Simulation summary

| Formula | Space group | Functional | Formation energy [eV per atom] | experiment |
|---|---|---|---|---|
| Nb3Ta2TiN6 | P3m1 | GGA-PBEsol | -1.4 | - |
| MgHg2S3 | P3m1 | GGA-PBEsol | -0.6 | - |
| ZrS2 (zirconium disulfide) | Pa-3 | GGA-PBEsol | -1.3 | ZrS2 (P-3m1): formation enthalpy -573 kJ/mol, or -1.98 eV/atom (powder, assessed value from the OECD NEA thermochemical review) |
| ZnCd2BeSe4 | Pm | MACE-MPA-0 (machine-learned potential) | -0.6 | - |
| ScAlO3 (scandium aluminate) | I4/mcm | GGA-PBE | -3.1 | - |
| Ge3Si | P3m1 | DFT-LDA | 0.0 | - |
| MnGa2O4 | Fd-3m | GGA-PBEsol | -1.8 | - |
| IrSbS | Pca2_1 | GGA-PBEsol | -0.5 | - |
| åkermanite-type FeSr2Si2O7 | - | PBE+U | -3.1 | - |
| ordered Hf0.75Zr0.25O2 | Cmmm | r²SCAN | -3.8 | - |
| VCrO3 | R3c | GGA-PBE | -2.1 | - |
| SrBaSb4O12 | P2/m | GGA-PBEsol | -2.0 | - |